First-principles data

With HSE06, we obtain for Ag2In2SiSe6 (Cc) a calculated maximum gap around the Fermi energy of 1.473 eV and a calculated energy separation between the highest filled and lowest empty states of 1.473 eV. Experimentally, it has a band gap of 1.76 eV (100 K, optical absorption edge).
Calculations on elemental silicon (Si) (P222_1) with HSE06 yield a calculated maximum gap around the Fermi energy of 1.439 eV and a calculated energy separation between the highest filled and lowest empty states of 1.439 eV. Experimentally, Si (phase not stated) has a band gap of 1.17 eV (minimum gap).